DFT results

When triclinic C24H15F6O8SbS8 [No. 2] is calculated with SevenNet-l3i5+D3(BJ) (machine-learned potential) (remark: without LO-TO splitting), the maximum zone-center phonon frequency (no LO-TO splitting) is 3546 cm-1. We ran GFN1-xTB (tight binding) on In4GaN5 [I4/m] (+0.8% uniaxial strain along [100]) and found that its mean atomic volume is 13.7 Å3/atom. When tetragonal MgC4O4 [No. 141] is calculated with MACE-MPA-0 (machine-learned potential), the lowest zone-center optical phonon frequency (negative if imaginary) is -94.35 cm-1. We ran MACE-MPA-0 (machine-learned potential) on cubic Nb8AlCo3Mo4 [No. 221] (remark: without LO-TO splitting) and found that its maximum zone-center phonon frequency (no LO-TO splitting) is 314 cm-1. We ran HSE on Ag2MgSiTe4 [I-4] and found that its mean atomic volume is 31.3 Å3/atom. When trigonal PdAuBi2 [No. 164] (at a pressure of 2 GPa) is calculated with GGA-PBEsol, the mean atomic volume is 23.1 Å3/atom. We ran ωB97X on monoclinic Co2P2O7 (cobalt(II) pyrophosphate) [No. 14] and found that its largest local spin magnetic moment μ_spin is 2.754 μB. When tetragonal Ta3Mn2Ag [No. 123] (in the Hf3Mn2Ag lattice) is calculated with r²SCAN, the electronic DOS in a window of about ±0.2 eV centered on the Fermi energy is 0.796 states/eV per atom. When rhombohedral Cd3Zn5Se4Te4 [No. 160] is calculated with HSE, the theoretical bandgap energy is 0.93 eV. When cubic Sr2FeMoSe6 [No. 225] is calculated with AM05, the magnetic moment per atom is 0.47 μB/atom. We ran r2SCAN+rVV10 on monoclinic HfSnPt2Se8 [No. 10] (-0.75% (001) biaxial strain) and found that its total energy per atom referenced to zero strain is 1.239 meV/atom and its avg. in-plane stress (+ = tension) is -1.074 GPa. When orthorhombic AgAlSTe [No. 24] is calculated with r²SCAN, the average electron effective mass is 0.22 m0. We ran r2SCAN+D3(BJ)-ATM on orthorhombic C4H10N2O4 [No. 56] (remark: doubtful) and found that its hole effective mass (harmonic mean over directions) is 6.717 m0. When tetragonal Y2BiO2 [No. 139] (at a pressure of 7.5 GPa) is calculated with GGA-PBEsol, the mean atomic volume is 18.1 Å3/atom. We ran HSE on trigonal Ga2Al4P5As [No. 156] and found that its formation enthalpy is -0.64 eV/atom. We ran WC on Cd2MgWO6 [P21/c] (remark: doubtful) and found that its average electron effective mass is 0.73 m0. We ran HSE on Si5Ge4Sn [Imm2] and found that its theoretical smallest valence-to-conduction band gap at the same k-point is 0.667 eV. We ran GGA-PBEsol on 1T-TaS2 [P-3m1] (+2% uniaxial strain along [11-20]) and found that its electronic DOS in a window of about ±0.2 eV centered on the Fermi energy is 0.541 states/eV per atom and its Fermi velocity averaged over the Fermi surface is 5.042 10⁵ m/s. When trigonal BAl2P2As [No. 156] is calculated with HSE12s, the average electron effective mass is 0.31 m0. When monoclinic Pt2NiAgCo8 [No. 10] is calculated with EAM (force field), the shear modulus (VRH average) is 53.00 GPa, the Young's modulus (Voigt–Reuss–Hill average) is 144.8 GPa, the νH is 0.366, the longitudinal wave velocity of the polycrystalline aggregate is 4.629 km s⁻¹, the aggregate shear-wave velocity VS is 2.125 km s⁻¹ and the elastic Debye temperature θD is 310.3 K. We ran r2SCAN-L on orthorhombic YAu2Zn5 [No. 71] and found that its electronic DOS in a window of about ±0.2 eV centered on the Fermi energy is 0.362 states/eV per atom. We ran GGA-PBEsol on tetragonal NbMnNi2 [No. 139] (in the MoMnNi2 lattice) and found that its theoretical bandgap energy is 0.00 eV. We ran WC on monoclinic RbTlP [No. 12] and found that its mean atomic volume is 29.2 Å3/atom. We ran DFT-LDA on monoclinic Ag2HgSiSe3Te [No. 8] (remark: doubtful: it includes the strain energy of another functional's geometry) and found that its formation enthalpy is -0.14 eV/atom. When O1-nickel dioxide [No. 164] (shear strain of +2.25% between the [11-20] and [1-100] directions) is calculated with DD-r2SCANH, the theoretical smallest valence-to-conduction band gap at the same k-point is 2.351 eV. When monoclinic benzene (C6H6) [P21/c] (at 1 GPa) is calculated with HSE06+D3, the theoretical smallest valence-to-conduction band gap at the same k-point is 5.330 eV. We ran r²SCAN on tetragonal W2Co3Al [No. 123] (in the Ti2Co3Al lattice) and found that its average distance from each atom to its closest neighbor is 2.535 Å and its ⟨dNN⟩ (W site, 14-fold coordination) is 2.727 Å. We ran vdW-DF2 on Na2SeS [P63mc] (+1.6% biaxial strain in the (10-10) plane) and found that its hole effective mass (harmonic mean over directions) is 0.756 m0. When AgTeS2 [Pmn21] is calculated with r2SCAN+D3(BJ)-ATM, the electronic DOS in a window of about ±0.2 eV centered on the Fermi energy is 0.190 states/eV per atom. We ran DFT-LDA on antiperovskite Ca3SnO [No. 221] (-0.75% uniaxial strain parallel to [111]) and found that its mean atomic volume is 20.8 Å3/atom. Experiment gives unstrained Ca3SnO (Pm-3m) a volume of 22.59 Å³/atom (diffraction). We ran GGA-PBEsol on orthorhombic LaAuSbBi [No. 25] (ε = -3% along [001], all other strain components zero) and found that its electronic DOS in a window of about ±0.2 eV centered on the Fermi energy is 0.358 states/eV per atom, its total energy per atom referenced to zero strain is 6.972 meV/atom and its σ (uniaxial, tension positive) is -2.909 GPa. We ran DFT-LDA on monoclinic NiCr2S4 [No. 12] and found that its electronic DOS in a window of about ±0.2 eV centered on the Fermi energy is 0.625 states/eV per atom, its spin polarization near EF is 40.89 % and its largest local spin magnetic moment μ_spin is 2.122 μB. In experiments on NiCr2S4 (C2/m), the ordered moment is 2 μB (monoclinic, for Cr, neutron diffraction).